Formula & Symmetry & Case & Theory & Remark & Result & measured \\
\hline
CaAu3B & P-6m2 & - & r²SCAN & - & formation energy -0.09 eV/atom & - \\
MoGaO4 & Cmmm & - & GGA-PBEsol & - & Debye temperature from elastic constants 651.4 K & - \\
Zn2SnSiAs4 & I-4 & - & GGA-PBEsol & - & formation energy -0.15 eV/atom & - \\
Nb3Mo2WB6 & C2 & - & rev-vdW-DF2 & doubtful: it includes the strain energy of another functional's geometry & formation energy -0.65 eV/atom & - \\
Pb3CdS2Se2 & R3m & -4.5% [11-20] uniaxial strain & HSE & - & calculated minimum direct energy gap 1.267 eV; elastic strain energy 5.009 meV per atom; uniaxial stress (tension positive) -2.170 GPa & - \\
CaLaPt4 & F-43m & - & MACE-MPA-0 (machine-learned potential) & - & lowest optical-branch frequency at the BZ center (negative for an imaginary mode) 65.75 1/cm & - \\
CaAl2Bi2 & R-3m & - & rSCAN & - & average volume per atom 30.5 Å3/atom & - \\
LiZnP & P63mc & - & DD-r2SCANH & - & calculated minimum direct energy gap 2.104 eV & - \\
RbVI6 & C2/m & - & r²SCAN & doubtful: it relaxed to a cell whose proportions differ from the given one's by over 8% & density of states within about 0.2 eV of the Fermi energy 0.422 states/eV per atom; near-EF spin polarization 30.53 %; largest on-site spin moment 2.290 μB & - \\
Nb6MoW5 & Imm2 & - & GGA-PBEsol & - & compression modulus 249 GPa & - \\
Heusler Co2FeSn & Fm-3m & - & HSE & - & lowest optical-branch frequency at the BZ center (negative for an imaginary mode) 152.6 1/cm & - \\
B19 TiNi & Pmma & - & TM & - & average volume per atom 13.2 Å3/atom & TiNi (P21/m): volume 13.70 Å³/atom (diffraction) \\
BaCo2O6 & P-31m & - & r²SCAN & - & net magnetization 0.44 μ_B/atom & - \\
NbRh3In2 & P4/mmm & - & HSE03 & - & compression modulus 187 GPa & - \\
BaSr3CaTe5 & Cm & - & r²SCAN & - & polycrystalline longitudinal sound velocity 3.664 km s⁻¹; isotropic aggregate VS 2.142 km s⁻¹; Debye temperature from elastic constants 210.6 K & - \\
Fe3Al & Fm-3m & - & HSE & - & net magnetization 2.12 μ_B/atom & saturation moment per atom 1.3 μB \\